Computed values

monoclinic TaNbI$_{6}$Br$_{2}$ (space group C2), [010] axis strained uniaxially by +1.5% by MN12-SX → calculated bandgap energy 1.20 eV
triclinic RbGaBr$_{6}$ (space group P1) by WC → calculated bandgap energy 2.19 eV
rhombohedral AgTmSe$_{2}$ (space group R$\bar{3}$m) by PBEsol → calculated bandgap energy 0.00 eV
SnPtS4 (space group Pma2) by MVS → calculated bandgap energy 2.10 eV
monoclinic Cd$_{2}$Ge$_{2}$PAs$_{3}$ (space group C2), at the lattice parameters of Hg$_{2}$Ge$_{2}$PAs$_{3}$ by HSE06 → calculated bandgap energy 0.74 eV
C18H10Cl2O2S2 (space group P-1), at 2 GPa by r2SCANh → calculated bandgap energy 1.89 eV [lab value: C18H10Cl2O2S2 (P-1) at ambient pressure: optical gap = 2.08 eV (295 K, optical spectroscopy)]
In5AlP4As2 (space group P3m1), +2% biaxial strain in the (11-20) plane by HSE06 → calculated bandgap energy 0.70 eV
cubic CrNi$_{2}$In (space group Pm$\bar{3}$m), at the lattice parameters of CrNi$_{2}$Al by PBEsol+DMFT → calculated bandgap energy 0.00 eV
FeCuGa2 (space group P4/mmm), +1.2% uniaxial strain along [001] by LDA (remark: doubtful: it relaxed to a cell whose proportions differ from the given one's by over 8%) → calculated bandgap energy 0.00 eV
monoclinic GaAl$_{4}$BP$_{6}$ (space group Cm), [010] axis strained uniaxially by +2% by GW (G0W0@PBEsol) → calculated bandgap energy 1.76 eV
rhombohedral WSSe (space group R3m) by rVV10 → calculated bandgap energy 0.78 eV [lab value: WSSe (P3m1): optical gap = 1.89 eV (film, 1 layer, 4 K, reflectance contrast and photoluminescence)]
SnSi4 (space group I-4m2) by LDA (remark: doubtful: the gap is so narrow that the bands may be crossed or inverted) → calculated bandgap energy 0.14 eV
cinnabar (HgS) by HSE06+D3 (remark: doubtful: two programs disagree under rev-vdW-DF2) → calculated bandgap energy 2.58 eV [lab value: band gap = 2.0 eV (hexagonal, 300 K)]
tetragonal FeAu$_{7}$ (space group I4/mmm) by HSE12s → calculated bandgap energy 0.00 eV
Na3AuTe2 (space group #214), under uniaxial strain of +3.6% in the [111] direction by HSE06 → calculated bandgap energy 2.87 eV
tetragonal K$_{2}$CdCl$_{2}$Br$_{2}$ (space group I4/mmm) by SCAN → calculated bandgap energy 3.40 eV
alpha-PbO2-type SnO2 (space group Pbcn), +1.2% uniaxial strain along [001] by HSE06 → calculated bandgap energy 3.11 eV [lab value: SnO2 (Pbcn): band gap = 3.74 eV (film, optical transmission)]
hexagonal Mo$_{2}$AlN (space group P6$_{3}$/mmc) by HSE06 → calculated bandgap energy 0.00 eV
rhombohedral Y$_{4}$HfZr$_{3}$O$_{14}$ (space group R$\bar{3}$m), at the lattice parameters of Y$_{4}$HfTi$_{3}$O$_{14}$ by r2SCAN → calculated bandgap energy 3.24 eV
orthorhombic Cl (space group Cmce), under an applied pressure of 1.5 GPa by evGW0@r2SCAN → calculated bandgap energy 6.19 eV
orthorhombic C$_{3}$Si (space group Pmma), (001) in-plane biaxial strain of +3% by r2SCANh → calculated bandgap energy 1.60 eV
hexagonal Au$_{3}$Cu (space group P6$_{3}$/mmc) by r2SCAN → calculated bandgap energy 0.00 eV [lab value: Au3Cu (ordered L1_2, Pm-3m): band gap = 0 eV (metallic, no gap)]
C4H9P7 (space group P21/m), on the lattice of C4H9As7 by LDA → calculated bandgap energy 0.00 eV
trigonal CaTiN$_{2}$O$_{8}$ (space group P$\bar{3}$) by r2SCAN → calculated bandgap energy 2.49 eV